Computed values

| crystal | space group | lab value | functional | remark | result |
|---|---|---|---|---|---|
| Cr21KS36 | No. 164 | - | r²SCAN | the magnetic order is undecided | maximum local magnetic moment 2.77 μB; saturation magnetic polarisation Js 0.53 T; absolute value of the spin polarization at EF 100 %; energetic preference for ferromagnetism over the lowest-lying alternative ordering 0.0 meV per magnetic atom |
| Ti2CsOTe2 | No. 123 | - | r²SCAN | - | maximum local magnetic moment 0.68 μB; saturation magnetic polarisation Js 0.00 T; absolute value of the spin polarization at EF 0.00 %; energetic preference for ferromagnetism over the lowest-lying alternative ordering -41 meV per magnetic atom |
| CuN2O6 | No. 2 | - | r2SCAN+U+rVV10 | the magnetic order is undecided | maximum local magnetic moment 0.70 μB; saturation magnetic polarisation Js 0.10 T; energetic preference for ferromagnetism over the lowest-lying alternative ordering 0.0 meV per magnetic atom |
| Mn4O7 | No. 148 | - | r2SCAN+U | - | maximum local magnetic moment 4.01 μB; saturation magnetic polarisation Js 0.00 T; energetic preference for ferromagnetism over the lowest-lying alternative ordering -10.5 meV per magnetic atom |
| AuNi7Ag23KF48 | No. 2 | - | r2SCAN+U | the magnetic order is undecided | maximum local magnetic moment 1.70 μB; saturation magnetic polarisation Js 0.07 T; absolute value of the spin polarization at EF 99 % |
| Co2B | No. 180 | Co2B (I4/mcm): saturation moment per atom = 0.5222 μB (single crystal, easy-axis spontaneous magnetization from Arrott-Belov plots); Co2B (tetragonal CuAl2-type, I4/mcm): ordered moment = 0.8 μB (for Co) | r²SCAN | - | maximum local magnetic moment 1.47 μB; saturation magnetic polarisation Js 1.23 T; absolute value of the spin polarization at EF 72 %; energetic preference for ferromagnetism over the lowest-lying alternative ordering 65 meV per magnetic atom |
| TaSnS3 | No. 1 | - | r2SCAN+rVV10 | - | maximum local magnetic moment 0.28 μB; saturation magnetic polarisation Js 0.00 T; absolute value of the spin polarization at EF 0.00 %; energetic preference for ferromagnetism over the lowest-lying alternative ordering -9 meV per magnetic atom |
| CoLa8Te7 | No. 225 | - | r2SCAN+rVV10 | - | maximum local magnetic moment 1.11 μB; saturation magnetic polarisation Js 0.00 T; absolute value of the spin polarization at EF 0.00 %; energetic preference for ferromagnetism over the lowest-lying alternative ordering -35 meV per magnetic atom |